First-principles data

| Crystal | Symmetry | Case | Method | Remark | Calculated band gap [eV] | lab value |
|---|---|---|---|---|---|---|
| MgIn2S4 | Imma | on the r2SCAN structure | G₀W₀@PBE | - | 2.0 | - |
| defect chalcopyrite In2HgSe4 | - | - | HSE06, corrected for spin-orbit coupling | - | 1.4 | band gap = 1.45 eV |
| Hg3Cs2S4 | Ibam, orthorhombic | after r2SCAN+rVV10 structural relaxation | r2SCAN0 | - | 3.8 | band gap = 2.81 eV (direct) |
| Mn2Mo3O8 | P63mc | - | PBE0 | - | 3.4 | - |
| Tm2S3 | Ia-3, cubic | r2SCAN-optimized structure | DFT-HSE06 | 4f levels left out | 3.2 | Tm2S3 (cubic): band gap = 2.43 eV |
| SnCu2Tl2S4 | Ibam, orthorhombic | r2SCAN-optimized structure | B3LYP | - | 1.4 | band gap = 1.4 eV (powder) |
| V3BiPb3O12 | Cc, monoclinic | - | PBE0 | - | 4.6 | - |
| γ-WO3 | - | - | BLYP | - | 1.4 | band gap = 2.76 eV |
| MoNa3O4Cl | P4/nmm, tetragonal | - | BEEF-vdW | - | 4.3 | - |
| Tl2TeBr6 | P4/mnc, tetragonal | - | HSE06+D3 | D3 may have made this false | 2.6 | optical gap = 2.06 eV (optical) |
| CuCaP2O7 | P21/c, monoclinic | - | r2SCAN+U | - | 2.6 | - |
| ZrS3 | P21/m, monoclinic | - | r2SCAN-L | - | 1.4 | optical gap = 2.17 eV (monoclinic, single crystal, optical transmission) |